Computed values

trigonal Cs$_3$Sb$_2$Cl$_9$ (space group P321) by SCAN => calculated minimum vertical gap between the valence and conduction bands 2.67 eV [observed: Cs3Sb2Cl9 (orthorhombic beta phase, Pnma): optical gap = 2.86 eV (UV-vis absorption)]
B11 TiAu by B3LYP => mean atomic volume 17.4 Å3/atom [observed: TiAu (Pm-3m): volume = 17.23 Å³/atom (diffraction)]
half-Heusler ZrCoSb (space group F-43m) by HSE06 hybrid DFT => Debye temperature θ$_D$ 416 K [observed: Debye temperature = 376 K (polycrystal, 96% dense, from elastic constants, from pulse-echo sound velocities)]
Ba$_2$V$_2$Te$_2$O$_{11}$ (space group P2$_1$/m) by r2SCAN+D3 => cell length a 7.461 Å, length of lattice vector b 7.651 Å, cell parameter along the c axis 9.567 Å, lattice parameter β 93.79 deg
L12 ScAl3 (space group Pm-3m) by vdW-DF2 => mean atomic volume 17.7 Å3/atom
barite (BaSO$_4$) by r2SCAN, Reuss's bound at 300 K => bulk modulus B 53 GPa [observed: bulk modulus = 53 GPa (barite)]
zinc blende CdSe by revTPSS => bulk modulus B 48 GPa [observed: CdSe (P63mc): bulk modulus = 55 GPa]
AgTe (space group Pnma) by RPBE (remark: it relaxed far from the starting structure) => calculated energy gap 0.42 eV [observed: band gap = 0.73 eV (orthorhombic)]
AuSe (space group C2/m) by BLYP (remark: it relaxed far from the starting structure) => calculated energy gap 1.08 eV [observed: band gap = 0.6 eV (α, bulk)]
rhombohedral B$_4$C by r2SCAN+D3 (remark: of the electrons alone, at long wavelengths) => optical index n 2.80, birefringence Δn 0.280 [observed: refractive index = 3.19 (at 18500 nm)]
tetragonal BaO$_2$ (space group I4/mmm) by DFT-LDA => calculated minimum vertical gap between the valence and conduction bands 1.93 eV
HgIn$_2$Te$_4$ (space group I$\bar{4}$2m) by vdW-DF3-opt2 => calculated minimum vertical gap between the valence and conduction bands 0.29 eV [observed: band gap = 0.9 eV (defect stannite, single crystal, 300 K, direct, E perpendicular to c, electroreflectance)]
zinc blende InAs (space group F$\bar{4}$3m) by vdW-DF3-opt2 => mean atomic volume 28.9 Å3/atom [observed: volume = 27.79 Å³/atom (diffraction)]
rock salt LiBr (space group Fm$\bar{3}$m) by HSE06+D3 => TO phonon frequency at Γ 194 cm^-1 [observed: zone-centre TO phonon = 170.9 cm⁻¹ (300 K)]
wurtzite BeO (space group P63mc) by optB88-vdW => longitudinal elastic wave velocity 12.0 km s⁻¹, transverse speed of sound 7.31 km s⁻¹, Debye temperature θ$_D$ 1256 K [observed: longitudinal speed of sound = 12.16 km/s (298 K), transverse speed of sound = 7.11 km/s (isotropic average), Debye temperature = 1173 K (approximate)]
YAlO3 (space group Pnma) by HSE06+D3 (remark: of the electrons alone, at long wavelengths) => optical index n 1.93, birefringence Δn 0.0257 [observed: refractive index = 1.95 (298 K, Ce-activated), size of the birefringence = 0.017 (single crystal, at 589 nm)]
rock salt MgO by r2SCANh => cell length a 4.192 Å [observed: a = 4.213 Å (300 K, diffraction)]
CaGa$_2$O$_4$ (space group Pna2$_1$) by r2SCAN+D4 => cell length a 10.306 Å, length of lattice vector b 7.681 Å, cell parameter along the c axis 9.099 Å [observed: a = 10.189, b = 7.725, c = 9.032 Å (diffraction, on the paper's own axes)]
Nb (space group Im-3m) by PET-MAD, Reuss's bound at 300 K, on a structure that the potential relaxed and DFT didn't => bulk modulus B 109 GPa [observed: bulk modulus = 170.3 GPa (bcc, polycrystal, 298 K)]
WB$_4$ (space group P6$_3$/mmc) by DFT (PBE) => c$_{33}$ 970 GPa, c$_{44}$ 156 GPa, c$_{66}$ 216 GPa
hP12-WB$_2$ by DFT (PBE) => c$_{33}$ 678 GPa, c$_{44}$ 225 GPa, c$_{66}$ 222 GPa
Cs$_2$SnP$_2$Se$_6$ (space group P2$_1$/c), structure relaxed with r2SCAN+rVV10 by G0W0 and the Bethe-Salpeter equation, for the lowest exciton, which may be dark or indirect => calculated optical bandgap 2.85 eV [observed: band gap = 2.06 eV (monoclinic)]
m-HfO$_2$ by rev-vdW-DF2 => cell length a 5.120 Å, length of lattice vector b 5.198 Å, cell parameter along the c axis 5.298 Å, lattice parameter β 99.52 deg [observed: a = 5.116, b = 5.172, c = 5.295 Å (on the paper's own axes)]
stolzite (PbWO$_4$), r2SCAN-optimized structure by PBE0 => calculated minimum vertical gap between the valence and conduction bands 5.27 eV [observed: optical gap = 4.3 eV (exciton peak from polarized reflectivity)]
orthoferrite SmFeO$_3$ by vdW-DF3-opt2 (remark: in its own antiferromagnetic order; 4f moments left out) => net spin moment 0.00 μB/atom [observed: saturation moment per atom = 0.0082 μB (orthoferrite, in a saturating field, weak ferromagnetic moment of canted antiferromagnet)]
rock salt PbS by DFT (PBE) => cell length a 6.008 Å [observed: a = 5.94 Å (295 K, synchrotron X-ray powder diffraction)]
CdI2-type CoBr$_2$ by optB88-vdW => calculated minimum vertical gap between the valence and conduction bands 0.39 eV [observed: CoBr2 (P-3m1): band gap = 3.0 eV (film, 1 layer, scanning tunnelling spectroscopy)]
Co$_3$O$_4$ (space group Fd$\bar{3}$m) by HSE06+D3 (remark: D3 may have made this false; in its own antiferromagnetic order) => net spin moment 0.00 μB/atom
TlTaS$_3$ (space group Pnma) by revPBE (remark: it relaxed far from the starting structure) => cell length a 10.867 Å, length of lattice vector b 3.552 Å, cell parameter along the c axis 16.388 Å [observed: a = 9.228, b = 3.503, c = 14.209 Å (diffraction, on the paper's own axes)]
hcp CrH by r2SCAN0 => mean atomic volume 9.0 Å3/atom
D03 Fe$_3$Ga (space group Fm$\bar{3}$m) by revTPSS => cell length a 5.674 Å [observed: a = 5.812 Å]
Eu$_3$In$_2$P$_4$ (space group Pnnm) by HSE06+D3 => calculated energy gap 0.23 eV [observed: band gap = 0.45 eV (orthorhombic, 298 K)]